crystal; space group; case; theory; result; measured
hexagonal WPtS4; P-6m2, No. 187; under biaxial strain of +2% in the (0001) plane; PBE+D3(BJ); strain perpendicular to the (0001) plane -1.363 %; -
MoPdGe; P-62m; -; PET-OMAD-S (machine-learned potential); "C44 96.87 GPa; νH 0.337; longitudinal sound velocity vl (polycrystalline) 5.492 km/s; polycrystalline shear wave velocity 2.724 km/s; Debye characteristic temperature from elastic data 370.3 K"; -
rhombohedral GeBi2Te4; R-3m, No. 166; -; DFT (LDA); volume 30.6 Å^3/atom; volume 29.61 Å³/atom (diffraction)
monoclinic ordered CoNiGe0.5Si1.5; Pm, No. 6; under biaxial strain of -0.5% in the (001) plane; DFT-PBE; "lattice parameter a 5.235 Å; unit-cell parameter b 3.194 Å; c lattice constant 5.911 Å; density 6.588 g/cm3; average nearest-neighbor distance 2.293 Å; shortest center-to-vertex distance in the Ge coordination polyhedron 2.349 Å"; -
δ-AuSn; -; ε_biax = -4.5% in the (11-20) plane, all other strains zero; DFT-PBEsol; frequency of the lowest Γ-point optical mode (negative values denote imaginary frequencies) 60.27 cm-1; -
orthorhombic ordered SrHf0.5Zr0.5O3; Amm2, No. 38; -; DFT-PBE; calculated band gap Eg 3.68 eV; -
ZnCdGa4Se8; C2; -; PET-OMat-S+D3(BJ) (machine-learned potential); incompressibility 40 GPa; -
trigonal ordered Si0.5Ge0.25Sn0.25; P3m1, No. 156; under biaxial strain of +2.4% in the (11-20) plane; GFN1-xTB (tight binding); "total energy per atom referenced to zero strain 9.340 meV atom⁻¹; mean in-plane stress σ∥ (positive = tensile) 2.567 GPa"; -